Calculated properties

Calculations on orthorhombic Ba2 Na1 Sr1 (space group No. 65) with PBEsol (remark: doubtful: it relaxed to a cell whose proportions differ from the given one's by over 8%; without LO-TO splitting) yield a highest Γ-point phonon frequency of 119 cm^-1.
Calculations on monoclinic Ca1 Rb2 Te4 Th1 (space group No. 10) with r2SCAN yield a calculated Eg^dir of 1.772 eV.
With PBEsol, we obtain for monoclinic Al1 Ge2 O7 Sc1 (space group No. 5) a Debye temperature derived from elastic moduli of 444.7 K.
With r2SCAN, we obtain for hcp Ir (space group No. 194) (biaxial ε∥ = +1.2%, (11-20) plane) a volume per atom of 14.5 Å3/atom. In the lab, unstrained Ir (Fm-3m) shows a volume of 14.15 Å³/atom (diffraction).
Calculations on orthorhombic C1 N3 V2 W2 (space group No. 65) with PBEsol+DMFT yield a largest local d moment surviving at long times in the paramagnet of 0.526 Bohr magnetons, a largest equal-time local magnetic moment of any d shell of 1.845 Bohr magnetons and a quasiparticle mass renormalisation of 1.452.
With DD-r²SCANH, we obtain for orthorhombic O1 Sn1 (space group No. 31) (biaxial ε∥ = +2%, (001) plane) a calculated Eg^dir of 3.478 eV. Experiment gives unstrained O1 Sn1 (P4/nmm) a smallest direct gap of 2.5 eV.
Calculations on tetragonal As1 O1 Y1 Zn1 (space group No. 129) (in the LaZnAsO lattice) with PBEsol yield a calculated Eg^dir of 1.011 eV. As measured, unstrained As1 O1 Y1 Zn1 (P4/nmm) has a band gap of 1.9 eV (optical).
With r2SCAN, we obtain for monoclinic Ge2 N2 O1 (space group No. 9) an a of 9.838 Å, a b-axis lattice constant of 5.405 Å, a c-axis lattice parameter of 5.899 Å, a mass density of 4.743 g cm⁻³, an avg. NN distance rNN of 1.794 Å and a ∠(a, c) of the conventional cell of 122.3 degrees.
With PBEsol, we obtain for orthorhombic As1 Au1 K2 (space group No. 63) a volume per atom of 28.7 Å3/atom.
With PBEsol, we obtain for Cs3K2AuSb2 (space group R-3m) a lowest optical phonon frequency at Γ (imaginary shown as negative) of 34.92 cm^-1, a direction-averaged optical dielectric constant of 7.419 and a zero-frequency electronic refractive index (directional average) of 2.724.
With r2SCAN, we obtain for rhombohedral Ir1 Ni3 Ta2 (space group No. 166) (in the Ta2CoNi3 lattice) an avg. NN distance rNN of 2.498 Å and an average of the 6 shortest interatomic distances from the Ir site of 2.378 Å.
Calculations on orthorhombic Hf1 O4 Sn1 (space group No. 65) with HSE06 yield a calculated Eg^dir of 4.115 eV.
Calculations on orthorhombic O5 Ta2 (space group No. 43) (in the V2O5 lattice) with r2SCAN yield a lowest optical phonon frequency at Γ (imaginary shown as negative) of 71.29 cm^-1, a direction-averaged optical dielectric constant of 3.582 and a zero-frequency electronic refractive index (directional average) of 1.893. In experiments on unstrained O5 Ta2 (phase not stated), the electronic permittivity is 4.8 and the refractive index is 2.24 (single crystal, at 514.5 nm).
With PBEsol, we obtain for PbZn3Se2Te2 (space group Amm2) (on the lattice of PbCd3Se2Te2) (remark: without LO-TO splitting) a highest Γ-point phonon frequency of 166 cm^-1.
Calculations on trigonal Al2 In2 N3 P1 (space group No. 156) with LDA yield a heat of formation of -0.63 eV/atom.
With DD-PBE0, we obtain for orthorhombic O2 Sn1 (space group No. 62) (in the TiO2 lattice) a calculated Eg^dir of 4.914 eV. Experiment gives unstrained O2 Sn1 (rutile, P42/mnm) a band gap of 3.8 eV (powder, UV-vis-NIR diffuse reflectance).
With HSE06, we obtain for BaNiF6 (space group R-3m) a calculated Eg^dir of 3.895 eV.
Calculations on trigonal Bi1 Br6 Cs1 Sr1 (space group No. 149) (biaxial ε∥ = -0.8%, (11-20) plane) with r2SCAN yield a volume per atom of 44.9 Å3/atom.
Calculations on tetragonal Au1 Ca2 Pt5 Y4 (space group No. 139) with PET-MAD-S 1.6 (machine-learned potential) yield a shear sound speed (polycrystalline) of 1.819 km s⁻¹ and a Debye temperature derived from elastic moduli of 217.0 K.
Calculations on cubic Nb1 Pt3 (space group No. 221) with r2SCAN yield a mass density of 17.92 g cm⁻³, an avg. NN distance rNN of 2.811 Å, an a of 3.976 Å and an average of the 12 shortest interatomic distances from the Pt site of 2.811 Å.
Calculations on tetragonal Ag2 Rh1 Ti1 (space group No. 139) (under 1.5 GPa pressure) with OFR2 yield a calculated Eg of 0.00 eV.
With HSE06, we obtain for orthorhombic ordered ScP0.25Sb0.75 (space group No. 65) a D(E) averaged from about 0.2 eV below to about 0.2 eV above EF of 0.114 states/eV per atom.
Calculations on tetragonal In1 Pd2 Ta1 (space group No. 123) with MACE-MPA-0 (machine-learned potential) yield a Hill shear modulus of 48.48 GPa, an E_VRH of 130.5 GPa, a stiffness matrix element C11 of 212.8 GPa, a stiffness matrix element C12 of 101.6 GPa, a stiffness matrix element C13 of 115.7 GPa and a stiffness matrix element C33 of 179.3 GPa.
Calculations on Cs2Na2SeTe (space group P4mm) with r2SCAN yield a mass density of 3.864 g cm⁻³, an avg. NN distance rNN of 3.274 Å, an a of 5.152 Å, a c-axis lattice parameter of 8.394 Å and an average Cs-site bond length (first coordination sphere) of 3.976 Å.